Compound	Space group	Case	expt.	Theory	Remark	Result
hexagonal molybdenum mononitride	P6_3/mmc, No. 194	-	MoN (δ, hexagonal): bulk modulus = 345 GPa	SevenNet-0 (machine-learned potential)	-	K0 345 GPa
tetragonal silver indium ditelluride	P-4m2, No. 115	-	AgInTe2 (I-42d): volume = 33.02 Å³/atom (diffraction)	DFT (r2SCAN)	-	volume 34.0 A^3/atom
rhombohedral AuTaBr6	R-3, No. 148	at 4 GPa	-	hybrid DFT (HSE06)	-	computed band-gap energy 1.54 eV
M-type lutetium orthotantalate	-	-1% biaxial strain in the (001) plane	-	hybrid DFT (HSE06)	-	d_max from O to its first coordination shell 1.952 angstrom; out-of-plane strain normal to (001) 0.858 %
trigonal Ba2I3Br	P-3m1, No. 164	-	-	SevenNet-0 (machine-learned potential)	-	volume 40.0 A^3/atom
BaAgZn6	P4/mmm	-	-	DFT-PBEsol	-	volume 19.9 A^3/atom
CuAl2-type iron distannide	-	-	volume = 18.97 Å³/atom (diffraction)	SCAN+rVV10	doubtful	volume 18.8 A^3/atom
NbPt	Pmma	+4.5% shear strain between [001] and [100]	unstrained NbPt (phase not stated): band gap = 0 eV (a metal, no gap)	DFT (r2SCAN)	-	computed band-gap energy 0.00 eV